Simulation summary

Crystal, Symmetry, System, Functional, Remark, Theoretical smallest direct gap [eV], observed
ordered In₀.₅Ga₁.₅O₃, "Cm, monoclinic", -, r²SCAN+rVV10, -, 2.422, "In0.5Ga1.5O3 (alloy, monoclinic beta-Ga2O3 type (dominant), C2/m): band gap = 4.55 eV (film)"
ordered Na₀.₅Li₀.₅NbO₃, "R3, rhombohedral", at a pressure of 6 GPa, PBE0@PBE, -, 5.899, -
Au₄F₃N₃, "C2, monoclinic", -, DFT-r2SCAN, doubtful: the gap is so narrow that the bands may be crossed or inverted, 0.375, -
ordered Hg₀.₅Zn₀.₅Se₀.₅Te₀.₅, "R3m, rhombohedral", -, DFT-HSE06, -, 0.506, -
willemite-II N₄Si₃, "I4̄3d, cubic", -, DFT-PBEsol, -, 4.129, "N4Si3 (c (cubic), Fd-3m): band gap = 4.8 eV"
ordered Ge₀.₅Si₀.₅O₂, "Cmmm, orthorhombic", "+3% uniaxial deformation along [010], cell otherwise fixed", DFT (LDA), -, 3.011, -
cubic perovskite BaO₃Zr, -, input structure: Amm2 (No. 38), DFT-r2SCAN, -, 3.959, "smallest direct gap = 4.86 eV (cubic perovskite, UV-visible transmittance)"
Li2SnN2, P-3m1, +1% uniaxial strain along [0001], HSE06@PBE, -, 3.290, -
CdCs₂FeGe₆N₆, "Fm3̄m, cubic", -, DFT (LDA), -, 1.833, -
B2 BrCs, -, -, PBE0, -, 6.544, "band gap = 7.3 eV (CsCl type, mostly low-temperature values)"
SSeW, -, "two-dimensional structure, in-plane strain: -1%, biaxial", HSE06@PBE, -, 2.258, -
alpha-LiAlO2, R-3m, +0.8% uniaxial strain along [1-100], RPBE, -, 6.270, -
ordered Sn₀.₅Ge₀.₅Se₀.₅Te₀.₅, "Pmn2₁, orthorhombic", "under biaxial strain of +3% in the (010) plane, other dimensions fixed", rev-vdW-DF2, -, 0.627, -
ordered Si₀.₅Ge₀.₅, "P3m1, trigonal", -, HSEsol, -, 1.198, -
AlAs₃Ga₂, "P3m1, trigonal", -, r²SCAN+D3(BJ), -, 1.485, -
Bi₂O₃, "R3̄c, rhombohedral", -, HSE03, -, 3.391, "Bi2O3 (β, tetragonal, P-421c): band gap = 2.58 eV"